The Pd_Rh defect in trigonal IrPtRhY3Zn3 (P3) (1 in 6) was studied in hybrid DFT (HSE06), where its electronic density of states near the Fermi level (within about 0.4 eV) equals 0.453 states/eV per atom.

Within GW (G₀W₀@r2SCAN), Sn3SiO8 (P2/m) is found to have a calculated band gap of 3.66 eV.

Within HSEsol, the (010) surface of Cu2SnS3 (Imm2) (17.1 Å film) (remark: doubtful: this k-mesh is coarse for a metal) is found to have an E_vac − E_VBM of 5.43 eV. In experiments on Cu2SnS3 (Cc), the ionisation energy is 5.18 eV (powder, photoemission yield spectroscopy).

the (1 0 0) tetragonal ordered Mg0.6Hg0.4Se surface (I-4m2) (8.5 Å film) was studied in BLYP+D3(BJ), where its calculated E_g^dir equals 1.432 eV.

The Nb_Si defect in β-O4SiSr2 (1 in 4) was studied in DFT (PBEsol), where its total spin magnetic moment of the cell equals 1 μ_B and its largest atomic spin magnetic moment equals 0.266 μ_B.

Within WC, the (1 0 0) tetragonal Ca-Ga-Al compound CaGa2Al2 surface (P4/nmm) (8.6 Å film) (remark: doubtful: it includes the strain energy of another functional's geometry) is found to have a surface formation energy of 0.84 J m⁻².

Within MS-B86bl, orthorhombic ClCrS (Pmmn) is found to have a largest atomic spin magnetic moment of 2.995 μ_B.

Within DFT (r2SCAN), the neutral v_Ge defect in monoclinic C3GeSi3Sn (Pm) (32-atom cell) is found to have a mean outward relaxation of the nearest neighbours around the defect of -0.183 Å and a maximum host-atom displacement Δr_max of 0.406 Å.

Ti substituting for Hg in zinc-blende HgSe (F-43m) (1 in 16) was studied in hybrid DFT (HSE06) (remark: doubtful: it includes the strain energy of another functional's geometry), where its substitutional energy equals -1.48 eV.

the (0 1 0) monoclinic iridium palladium silicide IrPdSi2 surface (P21/m) (10.5 Å film) was studied in PET-OMat-S (machine-learned potential), where its surface formation energy equals 1.65 J m⁻².

Within SCAN, tetragonal Nb-Au compound Nb3Au2 (I4/mmm) is found to have an electronic density of states near the Fermi level (within about 0.4 eV) of 0.623 states/eV per atom.

The As_Ge defect (site 1 of 3) in tetragonal lanthanum nickel manganese germanide La2Ni3MnGe4 (P-4m2) (1 in 16) was studied in DFT (r2SCAN), where its substitutional energy equals -0.43 eV.